Calculated properties

* HfRe₂ [P6₃/mmc], biaxially strained by +1.5% in the (0001) plane: PBEsol average volume per atom 17.1 A^3/atom
* Hg₃Zn₃S₅Te [P3m1]: PBE average volume per atom 25.0 A^3/atom
* Na₆SiO [P-6m2]: SevenNet-l3i5 (machine-learned potential) average volume per atom 22.5 A^3/atom
* LiMn3Co2O8 [Cm]: PBE+U unit cell dimension a 10.45 Å, lattice parameter b 5.833 Å, c lattice constant 5.884 Å, interaxial angle β in the conventional cell 123.8 °
* Sc₇AlN₈ [R-3m]: PET-OMat-S (machine-learned potential) elastic modulus C44 135.8 GPa
* NaSbTe₂ [R-3m]: LAK heat of formation -0.45 eV/atom
* KLaAl₂Ge₂ [Pmm2]: LDA density of states within about 0.2 eV of the Fermi energy 0.442 states/eV per atom
* BeCd4Zn3Te8 [Pm]: LDA heat of formation -0.34 eV/atom
* NiMn [R-3m], biaxially strained by +1.5% in the (0001) plane: LDA unit cell dimension a 2.436 Å, c lattice constant 11.95 Å, D_calc 9.220 g/cm³, average nearest-neighbour interatomic distance 2.436 Å, minimum first-shell coordination distance d_min of Mn 2.436 Å, first-shell Mn bond distance (max.) 2.438 Å
* SnGeSi₄ [P3m1], -0.75% [1-100] uniaxial strain: GFN1-xTB (tight binding) lowest ω_opt(Γ) (< 0 if imaginary) 41.75 cm-1
* Sc3GaN4 [C2/m], at 6 GPa: r²SCAN average volume per atom 10.7 A^3/atom
* Ta₅Al₂C₃ [R-3m], biaxially strained by -2% in the (0001) plane: PBE density of states within about 0.2 eV of the Fermi energy 0.156 states/eV per atom, energy relative to the unstrained structure 16.36 meV/atom, average in-plane stress (tensile positive) -9.808 GPa
* SrSnSe₂Te, sheet: rev-vdW-DF2 (remark: doubtful) vacuum work function 5.68 eV
* Cs₂Li₂SiO₄ [P-1], biaxially strained by -1.2% in the (100) plane: HSE06@PBE computed band gap 5.55 eV
* Mo₂S₃Te, sheet, -1.5% in-plane biaxial strain: r²SCAN electron affinity (EA) 3.87 eV
* MnC₂O₆ [P2₁/c], biaxially strained by +1.2% in the (001) plane: r2SCAN+D3(BJ) largest atomic spin magnetic moment 3.000 μB, energy relative to the unstrained structure -0.068 meV/atom, average in-plane stress (tensile positive) 0.211 GPa
* W3S4Se2, sheet: SCAN (remark: doubtful) ionisation energy 5.42 eV
* ScCu2GaO4 [C2/m]: PBEsol average volume per atom 11.8 A^3/atom
* GeSi2N4 [Pm]: GFN1-xTB (tight binding) (remark: doubtful) average electron effective mass 1.32 m_0
* ThSi [P6₃/mmc], starting from the NiAs-type structure: MACE-MPA-0 (machine-learned potential) average volume per atom 27.9 A^3/atom [measured: ThSi (Pnma): volume 24.08 Å³/atom (diffraction)]
* SrCu₂O₂ [I4₁/amd]: r²SCAN average volume per atom 14.7 A^3/atom
* CrNb₃N₄ [R-3m]: PBE (remark: doubtful) heat of formation -0.85 eV/atom
* KLaHf₂O₆ [Pmm2], lattice fixed to that of KLaTi₂O₆: PBE computed band gap 3.68 eV
* WMo₃S₄Se₄ [Pm], biaxially strained by +2% in the (001) plane: rev-vdW-DF2 unit cell dimension a 5.710 Å, lattice parameter b 3.299 Å, c lattice constant 12.62 Å, D_calc 6.398 g/cm³, average nearest-neighbour interatomic distance 2.468 Å, minimum first-shell coordination distance d_min of S 2.425 Å
* w-BN: PBEsol computed smallest direct gap 8.213 eV [measured: BN (hexagonal (layered), P63/mmc): smallest direct gap 6.42 eV (film, 300 K, photocurrent excitation spectroscopy)]
* Hf₂GeSn [R3m]: PBEsol average volume per atom 21.4 A^3/atom
* AgCrO₂ [C2/m]: optB86b-vdW total magnetic moment per atom 0.00 μB per atom
* Na₂MgVF₇ [Imma]: r²SCAN largest atomic spin magnetic moment 1.880 μB
* PbSrHfNbO₆ [F-43m], (001) in-plane biaxial strain of -1.5%, no out-of-plane cell relaxation: MACE-MPA-0 (machine-learned potential) energy relative to the unstrained structure 7.872 meV/atom, average in-plane stress (tensile positive) -6.188 GPa
* SnSi₃O₈ [Cmmm], +2.4% [100] uniaxial strain: rigid-ion Morse (force field) energy relative to the unstrained structure 5.327 meV/atom, σ_uniaxial (tensile > 0) 7.531 GPa
* LiCoF₄ [I4₁/amd]: PBE largest atomic spin magnetic moment 2.876 μB [measured: LiCoF4 (P21/c): ordered moment 3.62 μB (for Co, 2 K, neutron powder diffraction)]
* TiTaNi2Si4 [P2/m]: PBE heat of formation -0.42 eV/atom